Calculated properties

## Na2S (Pnma)
PBE+D4 results
remark: doubtful: it includes the strain energy of another functional's geometry
formation energy from the elements: -1.1 eV/atom
lab value: Na2S (Fm-3m): formation enthalpy -365 kJ/mol, or -1.26 eV/atom (298 K, thermochemical tables)

## LuS, (001) slab, ca. 11 Å thick
DFT (PBEsol) results
density of states N(E) averaged over approximately EF ± 0.2 eV: 0.491 states/eV per atom

## 4H-SZn, P_S (site 1 of 2), P doping level: 6.25%
DFT (r2SCAN) results
calculated largest energy gap near the Fermi level: 2.406 eV
calculated electronic gap between occupied and empty levels: 0.000 eV
lab value: undoped SZn (4H, P63mc): band gap 3.85 eV

## monoclinic As₂Se₃ (C2/m)
PBE+D3(BJ) results
lattice parameter a: 13.20 Å
b: 3.746 Å
c-axis lattice parameter: 9.259 Å
lab value: a = 13.37, b = 3.73, c = 9.31 Å (powder, diffraction, on the paper's own axes)

## orthorhombic Cd₂Te₃Zn (Cmc2₁)
DFT (PBEsol) results
lattice parameter a: 4.471 Å
b: 23.35 Å
c-axis lattice parameter: 7.371 Å
crystal density: 5.808 g cm⁻³
mean nearest-neighbour distance: 2.694 Å
shortest interatomic distance d_min: 2.628 Å

## O₂Ti-II, Cl_O, substitution level 1/16
DFT (r2SCAN) results
calculated largest energy gap near the Fermi level: 2.629 eV
calculated electronic gap between occupied and empty levels: 0.150 eV
lab value: O2Ti (Pbcn): optical gap 3.18 eV (nanostructure, roughly, taken as an indirect gap, at an unstated temperature, by EELS and diffuse reflectance, on a nanocrystalline powder)

## trigonal Co₃RhRu₂ (P3m1)
PET-OMat-S (machine-learned potential) results
remark: doubtful: the cell and its end members may not have kept one structure
enthalpy of mixing ΔH_mix from the P3̄m1 end members RuCo₂ and RuRh₂: 21.35 meV atom⁻¹

## Sc3InN4 (I4/mmm), neutral N vacancy (next to 2 In and 4 Sc), 32-atom cell, from the pure elements
DFT (PBEsol) results
formation energy: 2.2 eV

## rhombohedral AsBrCd₂ (R3m), 2D sheet, layer count 1
DFT (LDA) results
remark: doubtful
WF: 4.9 eV

## hexagonal PdPtSi (P6̄2m), (101̄0) surface plane, 5.6 Å thick
PET-OMAD-S (machine-learned potential) results
specific surface energy: 1.9 J m-2

## rhombohedral AgIn₂Li₂ (R3m), Li_Ag⁰, 35-atom simulation cell
DFT (PBE) results
density of states N(E) averaged over approximately EF ± 0.4 eV: 0.231 states/eV per atom

## monoclinic O₈SiSn₂Ti (Pm)
hybrid DFT (HSE06) results
calculated band gap: 3.1 eV